Rb3Nb2Br9 (P63/mmc): calculated and measured properties

### Volume
| source | value | notes |
|---|---|---|
| r2SCAN+rVV10 | 31.36 Å³/atom | calculated |
| experiment | 31.99 Å³/atom | diffraction |